ErPS4 (space group I41/acd) was studied in hybrid DFT (HSE06) (remark: 4f levels left out), where its calculated smallest direct gap equals 3.22 eV. CoSb2O6 (space group P-31m) was studied in hybrid DFT (HSE06), where its calculated smallest direct gap equals 3.24 eV and its calculated Eg^SOC equals 3.16 eV. In the lab, CoSb2O6 (P42/mnm) shows an optical gap of 1.82 eV (powder, UV-visible spectroscopy). Within hybrid DFT (HSE06), K2NaThF8 (space group Pmmm) is found to have a calculated smallest direct gap of 3.96 eV and a calculated Eg^SOC of 3.89 eV. Within r2SCAN+U, Li4CuCo5O12 (space group C2/m) is found to have a calculated smallest direct gap of 0.38 eV. Cr2FeAl (space group F-43m) was studied in DFT (r2SCAN), where its calculated smallest direct gap equals 0.25 eV. Within hybrid DFT (HSE06), PrVO4 (space group P21/c) (remark: 4f levels left out) is found to have a calculated smallest direct gap of 5.18 eV. As measured, PrVO4 (I41/amd) has a band gap of 3.06 eV (optical absorption). Within hybrid DFT (HSE06), SnIBr (space group P3m1) is found to have a calculated smallest direct gap of 2.58 eV, a calculated Eg^SOC of 2.41 eV and a calculated Eg^dir (with SOC) of 2.41 eV. BaCuIO6 (space group P312) was studied in hybrid DFT (HSE06), where its calculated smallest direct gap equals 2.87 eV and its calculated Eg^SOC equals 2.82 eV.